First-principles data

According to HSE06, LuBiS3 in #62 has a calculated band gap of 2.67 eV.
According to r2SCAN, Pb2PoO6 in P-31m has a calculated band gap of 1.24 eV.
According to r2SCAN, La2GaSe in #63 has a volume of 28.7 Å³ per atom.
According to r2SCAN, Hf2N2Te in Immm has a volume of 19.1 Å³ per atom.
According to PBEsol, Rb2BeSiTe2Se2 in #15 has a volume of 32.0 Å³ per atom.
According to r2SCAN, Ni2GeSb in #59 has a calculated band gap of 0.00 eV.
At the r2SCAN level, Fe4As5Te3 in #1 shows a volume of 17.4 Å³ per atom.
According to r2SCAN, Mo2N3 in P6322 has a net magnetic moment of 0.00 μB per atom.
According to r2SCAN, Cu2BeSiTe4 (110) in #82 has a surface energy of 0.54 J/m².
According to r2SCAN, KNbO3 in P4mm has a formation energy of -2.78 eV per atom. In experiments on KNbO3 (orthorhombic perovskite, Amm2), the formation enthalpy is -1336 kJ/mol (powder, 298 K, oxide melt solution calorimetry with thermochemical cycle).
According to r2SCAN, wakefieldite (yttrium orthovanadate) has a depth of the self-trapped electron's level of 1.28 eV and an electron self-trapping energy of 0.39 eV.
According to r2SCAN, WTc3C2 in #187 has a net magnetic moment of 0.00 μB per atom.